With PBEsol, we obtain for niobium vanadium ruthenium carbide (NbVRuC) in P-3m1, trigonal an enthalpy of formation of -0.4 eV per atom.
Calculations on sodium indium gallium selenide (Na2InGaSe4) in I-4, tetragonal with HISS yield a theoretical E_g of 3.0 eV.
Calculations on barium gallium aluminum selenide (BaGaAlSe4) in P4/nbm, tetragonal with PET-MAD-S 1.6 (machine-learned potential) yield a bulk modulus B of 29 GPa.
Calculations on BiSb5WO12 in P1 with r2SCAN yield a volume of 16 Å³/atom.
Calculations on LiLa2O3H in Immm with PBEsol (remark: without LO-TO splitting) yield a highest Γ-point phonon frequency of 1352 cm^-1.
Calculations on HfNb3AuIn intermetallic in P1, triclinic with r²SCAN+SOC (remark: doubtful: it includes the strain energy of another functional's geometry) yield an enthalpy of formation of -0.2 eV per atom.
With vdW-DF3-opt2, we obtain for In2PbGeTe2 in Cm (+1% biaxial strain in the (001) plane) a strain energy E_s of 0.899 meV atom⁻¹ and an average of the two in-plane principal stresses (tension taken as positive) of 0.524 GPa.
Calculations on In2Sb2S3Se3 in R3m, rhombohedral (in the Bi2Sb2S3Se3 lattice) with rVV10 (remark: without LO-TO splitting) yield a highest Γ-point phonon frequency of 239 cm^-1.
With PBEsol, we obtain for Cu2Sb-type manganese aluminum germanide in P4/nmm, tetragonal (pressure: 5 GPa) a lowest zone-center optical phonon frequency (negative if imaginary) of 130.4 cm^-1.
With r2SCAN, we obtain for Sr2Ru2NiIrAs4 in C222 (-2.4% biaxial strain in the (010) plane) (remark: without LO-TO splitting) a highest Γ-point phonon frequency of 293 cm^-1.
In the lab, HfO2 (P21/c) shows a volume of 11.53 Å³/atom (diffraction). With PET-OMAD-S (machine-learned potential), we obtain for HfO2 in C2/m a volume of 14 Å³/atom.
Calculations on MgAg2SiS4 in P-42m, tetragonal with r2SCAN yield a lowest zone-center optical phonon frequency (negative if imaginary) of 38.08 cm^-1, an average lattice thermal conductivity at room temperature of 1.255 W/m·K, a κ_lat ⊥ c at room temperature of 1.460 W/m·K and an average κ_L at room temperature (isotopically pure) of 1.262 W/m·K.